Calculated properties

When cubic perovskite SrZrO3 is calculated with MACE-MPA-0 (machine-learned potential), the volume per atom is 14.8 A^3/atom. In the lab, SrZrO3 (Pnma) shows a volume of 13.79 Å³/atom (diffraction). We ran HISS on hexagonal LuPo (P6_3/mmc) and found that its volume per atom is 30.4 A^3/atom. In experiments on LuPo (Fm-3m), the volume is 29.20 Å³/atom (diffraction). We ran DFT-r2SCAN on rhombohedral Ga4Al3NAs6 (R3m) and found that its volume per atom is 21.0 A^3/atom. When VRu2Ga (P42/mmc) is calculated with PET-MAD-S 1.6 (machine-learned potential), the volume per atom is 13.4 A^3/atom. We ran DFT-r2SCAN on orthorhombic VCr2AlB4 (Pmmm) and found that its volume per atom is 8.7 A^3/atom. When tetragonal Mn2AlZn (P4/mmm) is calculated with DFT-HSE06 (remark: doubtful), the volume per atom is 15.5 A^3/atom. We ran DFT-PBEsol on trigonal ordered Sc0.5Ga0.5N (P3m1) (under an applied pressure of 3 GPa) and found that its volume per atom is 12.6 A^3/atom. We ran DFT-HSE06 on full-Heusler TiFe2Ge (Fm-3m) and found that its volume per atom is 11.7 A^3/atom. We ran DFT (LDA) on hexagonal Mg2CoAl (P6_3/mmc) and found that its volume per atom is 15.9 A^3/atom. When Cd2HgSSe2 (P-3m1) is calculated with DFT-r2SCAN, the volume per atom is 22.4 A^3/atom. When tetragonal Au5Al (P4/mmm) (under biaxial strain of +1.6% in the (001) plane) is calculated with SevenNet-l3i5 (machine-learned potential), the volume per atom is 18.1 A^3/atom. We ran DFT-PBEsol on rhombohedral Pb4SnS5 (R-3m) and found that its volume per atom is 25.3 A^3/atom. We ran rVV10 on monoclinic C6H4Br2O2Se (Pc) and found that its volume per atom is 13.6 A^3/atom. Experiment gives it a volume of 13.96 Å³/atom (120 K, diffraction). When cubic NaIO3 (Pm-3m) is calculated with DFT-r2SCAN, the volume per atom is 13.9 A^3/atom. As measured, NaIO3 (Pna21) has a volume of 14.94 Å³/atom (diffraction). When rhombohedral Y2SeH4 (R-3m) is calculated with DFT-PBEsol, the volume per atom is 12.1 A^3/atom. We ran vdW-DF3-opt1 on B2Br3I3 (Pm) (at 8 GPa) and found that its volume per atom is 23.9 A^3/atom. We ran r²SCAN+SOC on fluorite-type AuIn2 (under uniaxial strain of -1.5% in the [111] direction) and found that its volume per atom is 23.3 A^3/atom. In the lab, unstrained AuIn2 (Fm-3m) shows a volume of 22.91 Å³/atom (diffraction). When orthorhombic TaWIr3Co3 (Amm2) (under an applied pressure of 5 GPa) is calculated with DFT-r2SCAN, the volume per atom is 13.2 A^3/atom. We ran DFT (LDA) on cubic SnTiH6 (Fm-3m) and found that its volume per atom is 13.1 A^3/atom. When monoclinic HfZr2PdNi3Sb4 (Pm) (under biaxial strain of -1.6% in the (001) plane) is calculated with PET-OMat-S (machine-learned potential), the volume per atom is 19.2 A^3/atom. When Mg2Sc6O (Fm-3m) (-2.4% biaxial strain in the (001) plane) is calculated with MACE-MPA-0 (machine-learned potential), the volume per atom is 20.8 A^3/atom. When trigonal ordered In0.125Ga0.375Al0.5N (P3m1) (under an applied pressure of 6 GPa) is calculated with SevenNet-0 (machine-learned potential), the volume per atom is 11.3 A^3/atom. We ran DFT-PBEsol on Mg3AlB8 (P6/mmm) and found that its volume per atom is 9.2 A^3/atom. When wakefieldite (YVO4) is calculated with PET-OMat-S (machine-learned potential), the volume per atom is 13.8 A^3/atom. Experiment gives YVO4 (I41/amd) a volume of 13.28 Å³/atom (diffraction). We ran HSE12s on monoclinic TiRh2Al5 (Cm) and found that its volume per atom is 14.7 A^3/atom. When hexagonal MnCoSi (P-62m) is calculated with MACE-MPA-0 (machine-learned potential), the volume per atom is 11.8 A^3/atom. In experiments on MnCoSi (Pnma), the volume is 12.27 Å³/atom (diffraction). When rhombohedral PdAu2In4 (R-3m) is calculated with DFT-r2SCAN, the volume per atom is 22.3 A^3/atom. We ran DFT-r2SCAN on orthorhombic CoPdZrSi2 (F222) and found that its volume per atom is 14.5 A^3/atom. We ran MACE-MPA-0 (machine-learned potential) on orthorhombic HfSb2 (Pnma) and found that its volume per atom is 23.4 A^3/atom. In experiments on HfSb2 (Pnnm), the volume is 24.00 Å³/atom (diffraction). When Ti3V3MoCo (R-3) is calculated with MACE-MPA-0 (machine-learned potential), the volume per atom is 14.2 A^3/atom. We ran r²SCAN+D3(BJ) on monoclinic C26H8F4N4S2 (P2_1/c) (under an applied pressure of 1.5 GPa) and found that its volume per atom is 10.5 A^3/atom. When C26H8F4N4S2 (P21/c) at ambient pressure is measured, the volume is 12.05 Å³/atom (298 K, diffraction). We ran SevenNet-l3i5 (machine-learned potential) on Au4In3Sb3 (P3m1) and found that its volume per atom is 24.9 A^3/atom.